Computed values

Crystal  Symmetry  Method  Remark  Result  measured
orthorhombic strontium bismuth niobate (SrBi2Nb2O9)  No. 36  rVV10  -  lattice constant a 25.167 Å; lattice constant b 5.614 Å; lattice constant c 5.629 Å  a = 25, b = 5.506, c = 5.506 Å (diffraction, on the paper's own axes)
wurtz-stannite Cu2CdSiS4  -  SCAN  -  volume 19.0 Å³ per atom  volume = 19.24 Å³/atom (diffraction)
cadmoselite (cadmium selenide)  -  revPBE  without LO-TO splitting  top optical phonon 167 cm⁻¹  -
Pt2Si  I4/mmm  OFR2  -  volume 15.3 Å³ per atom  volume = 15.49 Å³/atom (diffraction)